DFT results

AgGeSiP$_3$ (Cm)
functional: HSE
calculated minimum direct band gap: 0.40 eV

Sc$_2$WO$_6$ (P4$_2$/mnm)
functional: the study of doping limits (r2SCAN, against HSE06's band edges)
n-type Fermi-level limit below E$_C$: 0.404 eV
Fermi-level limit for hole doping, measured upward from the top of the valence band: 1.68 eV

zinc-blende beryllium telluride
functional: HSE
calculated minimum direct band gap: 4.49 eV
calculated E$_g$ (with SOC): 2.38 eV
expt.: smallest direct gap 4.1 eV (zinc blende, 300 K, optical reflection), band gap 2.7 eV (zincblende)

Hf$_3$AlC(150) surface (Cmcm)
functional: r²SCAN
surface energy per unit area: 2.18 J/m^2

La$_4$Ir$_2$I$_3$(0001) surface (P$\bar{3}$m1)
functional: r2SCAN+rVV10
electron work function: 4.97 eV

HfZr$_2$N$_3$(10$\bar{1}$1) surface (P$\bar{3}$m1)
functional: r2SCAN+rVV10
surface energy per unit area: 2.35 J/m^2

SbO(PO4) (C2/c)
functional: derived from HSE06, and from the study of self-trapping (r2SCAN, with the carrier's self-interaction removed), with any spin-orbit correction
calculated conduction band minimum relative to the small hole polaron level, with any spin-orbit correction to E$_g$: 2.54 eV

Ga27As26N (F-43m)
functional: HSE
mass per unit volume: 5.28 g cm⁻³
signed distance to the hull of all other phases (positive above): 35 meV per atom

KRu$_2$P$_2$ (I4/mmm)
functional: r²SCAN
mass per unit volume: 4.98 g cm⁻³
signed distance to the hull of all other phases (positive above): -82 meV per atom
cohesive energy E$_c$: 4.78 eV atom⁻¹
total DOS at the Fermi energy: 0.43 per eV per atom

La$_3$Al$_4$Si$_6$(10$\bar{1}$3) surface (P$\bar{3}$m1)
functional: r²SCAN
adsorption energy of the undissociated H$_2$ molecule with the r²SCAN meta-GGA: -0.13 eV

chalcopyrite ZnGeSb$_2$
functional: r2SCAN+rVV10
bulk modulus K: 55 GPa

Cu$_3$SbTe$_4$ (I$\bar{4}$2m)
functional: HSE
net magnetic moment μ: 0.00 Bohr magnetons per atom